Calculated properties

crystal	space group	system	functional	remark	computed band gap [eV]	expt.
ZrTa2Si9C12	P31m	-	GGA-PBE	-	0.00	-
half-Heusler ScAuSn	F4̄3m, cubic	-	GGA-PBE	doubtful: the gap is so narrow that the bands may be crossed or inverted	0.14	-
VMoN2	P-3m1	(10-10) surface, 4.8 Å film	r²SCAN	-	0.00	-
fcc copper(110) surface	-	film thickness 6.3 Å	revPBE	-	0.00	bulk Cu (Fm-3m): band gap = 0 eV (a metal, no gap)
marcasite-type ruthenium diphosphide	Pnnm, orthorhombic	-	LDA	-	0.46	optical gap = 1.0 eV (298 K, approximate, sintered sample, diffuse reflectance)
In₂PBr	Pmn2₁, orthorhombic	-	PBE+D3(BJ)	doubtful: the k-points may have missed a band edge, or a crossing of bands	0.32	-
SnSi₃(100) surface	P2/m, monoclinic	H-terminated 17.1 Å slab	LDA	-	0.28	-
IrInBi	F4̄3m, cubic	-	PW91	-	0.00	-
Co2AlBi	P21	-	GGA-PBEsol	-	0.00	-
AgAu(101) surface	P4/mmm, tetragonal	film thickness 11.7 Å	r²SCAN	-	0.00	-
RbCd₄As₃	R3̄m, rhombohedral	-	r²SCAN	-	0.00	-
InSn	C2/m	(010) surface, 4.9 Å film	GGA-PBEsol	-	0.00	bulk InSn (phase not stated): band gap = 0 eV (a metal, no gap)
MgZnO₂(112̄0) surface	P3m1, trigonal	film thickness 8.2 Å	GGA-PBEsol	-	2.11	Mg0.5Zn0.5O (alloy): band gap = 4.5 eV (film, metastable solid solution)
GeSiO4	P21	(001) surface, 7.0 Å film	HSE06@PBE	-	4.66	-
TiGeO4	Cmmm	-	r²SCAN	-	1.65	-
Ge₂Si(001) surface	C2/c, monoclinic	H-terminated 6.5 Å slab	r²SCAN	-	1.44	-
In₄Te₂SeS	Pm, monoclinic	freestanding sheet, number of layers: 2	HSE06@PBE	-	1.28	-
TiSiO4	P2/c	-	r²SCAN	-	3.02	-
SrAgAs	P6₃/mmc, hexagonal	-	r²SCAN	-	0.32	-
WMoS₂Se₂	Cm, monoclinic	freestanding sheet, number of layers: 2	LDA	-	1.09	WMoS2Se2 (alloy, P63/mmc): optical gap = 1.74 eV (nanostructure, UV-Vis absorbance)
MnFeTe₂(101̄0) surface	P3̄m1, trigonal	film thickness 3.6 Å	GGA-PBE	-	0.00	-
Sb2SSeTe	P21/m	(010) surface, 8.1 Å film	HSEsol	-	1.82	-
indium(II) sulfide	-	freestanding sheet	RPBE	-	2.09	-
copper aluminum selenide	Amm2, orthorhombic	-	GGA-PBE	-	0.00	CuAlSe2 (chalcopyrite, I-42d): band gap = 2.71 eV